Simulation summary

MnNi$_{2}$Pd$_{8}$ intermetallic [C2/m, No. 12] by r2SCAN -> volume 14.3 A^3/atom
YbP$_{5}$ (ytterbium phosphide) [P2$_{1}$, No. 4] by r2SCAN -> volume 20.0 A^3/atom
BaPdO$_{3}$ (barium palladium oxide) [P6$_{3}$mc, No. 186] by r2SCAN -> volume 15.1 A^3/atom
Al2(B3O7)(OH) [Pnma] by r2SCAN -> volume 12.5 A^3/atom; vs measured: volume = 12.45 Å³/atom (293 K, diffraction)
SrMoO3(HAsO4)·H2O [C2/c] by r2SCAN -> volume 12.2 A^3/atom
LaCuSnS$_{3}$ (lanthanum copper tin sulfide) [P2$_{1}$/m, No. 11] by r2SCAN -> volume 23.9 A^3/atom
ScMgAgAl intermetallic [F-43m, No. 216] by r2SCAN -> volume 18.9 A^3/atom
La$_{5}$YN$_{4}$ (lanthanum yttrium nitride) [C2/m, No. 12] by r2SCAN -> volume 21.7 A^3/atom
monoclinic K2NaBiF6 [P21/c] by r2SCAN -> volume 17.1 A^3/atom
SrIrTeO$_{6}$ [P-31c, No. 163] by r2SCAN -> volume 14.3 A^3/atom
PbY$_{2}$IrO$_{8}$ (lead yttrium iridium oxide) [Cmmm, No. 65] by r2SCAN -> volume 13.8 A^3/atom
Ba$_{2}$Ni$_{4}$Ga$_{3}$Ge (barium nickel gallium germanide) [P-4m2, No. 115] by r2SCAN -> volume 20.0 A^3/atom
NiGa$_{2}$SnO$_{6}$ (nickel gallium tin oxide) [R3, No. 146] by r2SCAN+U -> volume 10.4 A^3/atom
Ba$_{4}$PoO$_{6}$ [R-3c, No. 167] by r2SCAN -> volume 19.3 A^3/atom
GeSCl [Cm, No. 8] by r2SCAN+rVV10 -> volume 26.4 A^3/atom
Rb2Ga2O(PO4)2 [P-1] by r2SCAN -> volume 15.7 A^3/atom
V2PtN [R-3m] by r2SCAN -> volume 11.7 A^3/atom
ScZrZnAl intermetallic [P4mm, No. 99] by r2SCAN -> volume 18.7 A^3/atom
Cs$_{8}$Sb$_{2}$Po [Immm, No. 71] by r2SCAN+rVV10 -> volume 50.5 A^3/atom
MgGa$_{6}$Sn$_{2}$ intermetallic [C2/m, No. 12] by r2SCAN -> volume 20.4 A^3/atom
MgHfRhIr [F-43m] by r2SCAN -> volume 15.9 A^3/atom
Sc$_{2}$NbC$_{2}$ (scandium niobium carbide) [R-3m, No. 166] by r2SCAN -> volume 14.7 A^3/atom
CsNaZnS2 [C2/c] by r2SCAN+rVV10 -> volume 25.8 A^3/atom
Mg2ZrIr3 [Cmmm] by r2SCAN -> volume 15.8 A^3/atom
YCuGa intermetallic [P6$_{3}$/mmc, No. 194] by r2SCAN -> volume 19.1 A^3/atom
MnSnRuO$_{6}$ (manganese tin ruthenium oxide) [P4$_{2}$nm, No. 102] by r2SCAN+U -> volume 10.7 A^3/atom
CsNpO$_{4}$ (cesium neptunium oxide) [P2$_{1}$/c, No. 14] by r2SCAN -> volume 18.7 A^3/atom
Sc$_{2}$MgFeC (scandium magnesium iron carbide) [P4/mmm, No. 123] by r2SCAN -> volume 16.3 A^3/atom
InTa$_{2}$F$_{11}$ (indium tantalum fluoride) [Ibam, No. 72] by r2SCAN -> volume 18.2 A^3/atom
TlInSnBr$_{6}$ (thallium indium tin bromide) [P312, No. 149] by r2SCAN+rVV10 -> volume 35.5 A^3/atom
CoPtGe (cobalt platinum germanide) [P2$_{1}$/m, No. 11] by r2SCAN -> volume 13.8 A^3/atom
C11H12F3NO2 [P21] by r2SCAN+rVV10 -> volume 9.6 A^3/atom